First-principles data

When triclinic AgC3O2N4H3 (P-1) is calculated with DFT-HSE06, the calculated band gap is 4.69 eV.

When KUO(PO4) (C2/c) is calculated with DFT-HSE06, the calculated band gap is 3.55 eV.

When orthorhombic Ba4Pd2Si21 (Ama2) is calculated with DFT-r2SCAN, the average volume per atom is 20.8 A^3/atom.

We ran GW (G0W0@r2SCAN) on BaMo2O4(PO4)2 (P21/c) and found that its calculated band gap is 5.60 eV.

We ran r2SCAN+rVV10 on rhombohedral Li2CaSnBr6 (R3) and found that its average volume per atom is 27.8 A^3/atom.

We ran DFT-r2SCAN on hexagonal delafossite CuScO2 and found that its size of the Sc NMR quadrupolar coupling CQ is 20.3 MHz, its position of the highest-frequency peak in the scandium NQR spectrum is 4.35 MHz, its principal component of the electric field gradient at the oxygen site is 4.17 ×10²¹ V/m², its (Vxx − Vyy)/Vzz at the O site is 0.00, its size of the O NMR quadrupolar coupling CQ is 2.58 MHz and its position of the highest-frequency peak in the oxygen NQR spectrum is 0.775 MHz.

When trigonal Y3Se2S (P-3m1) is calculated with DFT-r2SCAN, the intraband plasma frequency is 5.50 eV, the r.m.s. Fermi speed is 7.23 ×10⁵ m/s, the ρ·λ is 12.5 ×10⁻¹⁶ Ω m², the minimum plasma energy ħω_p is 5.42 eV, the ħω_p (max) is 5.53 eV and the ρ × λ (best axis) is 12.4 ×10⁻¹⁶ Ω m².

We ran DFT-r2SCAN on ZrRhPtIn (F-43m) and found that its formation energy from the elements is -0.84 eV/atom.

When LaPt2Zn5 (Immm) is calculated with DFT-r2SCAN, the Re εr at 633 nm wavelength is -15 and the imaginary part of the dielectric constant at a wavelength of 633 nm is 16.

When BaSb2 (P21/m) is calculated with r2SCAN+rVV10, the average volume per atom is 35.3 A^3/atom. In experiments on it, the volume is 35.13 Å³/atom (diffraction).

We ran r2SCAN+rVV10 shifted to the HSE06 gap on monoclinic C12H6Br4O4S (C2/c) and found that its static refractive index n(0) is 1.87, its ε∞ is 3.51, its index of refraction at 589 nm is 1.93, its optical anisotropy Δn in the long-wavelength limit is 0.227, its Δn at 589 nm is 0.249 and its V-number is 20.

We ran r2SCAN+rVV10 on triclinic C15H20Cl2SiZr (P-1) and found that its mh* along [1−10] is 10 m₀.

We ran DFT-r2SCAN on monoclinic La2MgPtO6 (P2_1/c) and found that its VB1–VB2 splitting is 0.00 eV.

When tetragonal RbKMg2As2 (P4mm) is calculated with r2SCAN+rVV10, the effective mass of electrons is 0.18 m₀.

When triclinic KCrSn2Br8 (P-1) is calculated with r2SCAN+U+rVV10, the mean atoms-in-molecules (AIM) charge on K is 0.87 e, the mean atoms-in-molecules (AIM) charge on Cr is 1.48 e, the mean atoms-in-molecules (AIM) charge on Sn is 1.20 e and the mean atoms-in-molecules (AIM) charge on Br is -0.60 e.

When tetragonal AcCoGeH (P4/nmm) is calculated with DFT-r2SCAN, the magnitude of the Co spin magnetic moment with spin-orbit coupling is 1.19 μB.